Simulation summary

cubic VW in #227, +0.75% biaxial strain parallel to (111)
functional: PBEsol
V/N: 14.4 Å^3/atom

orthorhombic ZrPtZn in #63
functional: rMS-RPBEl
V/N: 17.4 Å^3/atom

trigonal rubidium tellurite in #150, -0.75% biaxial strain parallel to (0001)
functional: r2SCAN-L
V/N: 22.5 Å^3/atom
experimental value: unstrained Rb2TeO3 (C2/m): volume 22.73 Å³/atom (diffraction)

cubic Zn₂Si in #225
functional: HISS
V/N: 16.9 Å^3/atom

rhombohedral Al₂NP in #160, at 10 GPa
functional: SevenNet-l3i5 (machine-learned potential)
V/N: 13.6 Å^3/atom

cubic trizirconium tetranitride
functional: PET-OMat-S (machine-learned potential)
V/N: 11.2 Å^3/atom
experimental value: volume 10.94 Å³/atom (diffraction)

cubic VMo in #221
functional: WC
V/N: 14.2 Å^3/atom

Cr2MoIr6Zn3 in Cmmm
functional: PBEsol
V/N: 13.5 Å^3/atom